Simulation summary

## chromium triiodide, 2D slab
HSE06 results
net spin moment: 0.75 Bohr magnetons per atom

## hexagonal cadmium telluride, at 0.5 GPa
vdW-DF-cx results
average volume per atom: 34.0 A^3/atom
observed: CdTe (F-43m) at ambient pressure: volume 34.01 Å³/atom (diffraction)